| formula | space group | measured | functional | result |
|---|---|---|---|---|
| bixbyite-type Tm2S3 | - | a = 12.449 Å (θ, Mn2O3 type) | PBEsol | lattice constant a 12.375 angstrom |
| EuTiO3 | Pm-3m | a = 3.905 Å (cubic perovskite) | BLYP | lattice constant a 3.966 angstrom |
| lime (CaO) | - | a = 4.81 Å (cubic, powder, 298 K, X-ray diffraction) | r2SCAN | lattice constant a 4.795 angstrom |
| monoclinic HfO2 | P21/c | a = 5.116, b = 5.172, c = 5.295 Å (on the paper's own axes) | rVV10 | lattice constant a 5.179 angstrom; b 5.231 angstrom; c lattice constant 5.366 angstrom; interaxial angle β 99.42 ° |
| antifluorite K2O | Fm-3m | a = 6.44 Å (fluorite, X-ray diffraction) | r2SCANh | lattice constant a 6.349 angstrom |
| LuSi | Cmcm, orthorhombic | a = 4.15, c = 3.75 Å (on the paper's own axes) | r2SCANh | lattice constant a 4.137 angstrom; b 10.245 angstrom; c lattice constant 3.755 angstrom |
| rhombohedral B4C | - | a = 5.6, c = 12.07 Å | B3LYP | lattice constant a 5.643 angstrom; c lattice constant 12.087 angstrom |
| GdAlO3 perovskite | Pnma, orthorhombic | a = 5.29, b = 7.44, c = 5.25 Å (powder XRD, on the paper's own axes) | LAK | lattice constant a 5.340 angstrom; b 7.492 angstrom; c lattice constant 5.279 angstrom |